Computed values

2H-BaMnO3 [P63/mmc] by WC (remark: not the ground state) -> magnetic moment per atom 0.60 Bohr magnetons per atom
MoTiSeS [P3m1] by PET-OMAD-S (machine-learned potential) -> bulk modulus 161 GPa
AlAg [P4/mmm], 1 + 1 superlattice by PET-OMAD-S (machine-learned potential) -> atomic volume 16.1 Å^3/atom [experiment: AlAg (R-3m): volume = 17.18 Å³/atom (diffraction)]
Ta2SiS2, sheet, two layers, parallel, S over Ta by PBE+D3(BJ) (remark: doubtful: the k-mesh, or the interpolation on it, may be too coarse) -> mean density of states in a window of roughly ±0.2 eV centred on E_F 0.334 states/eV per atom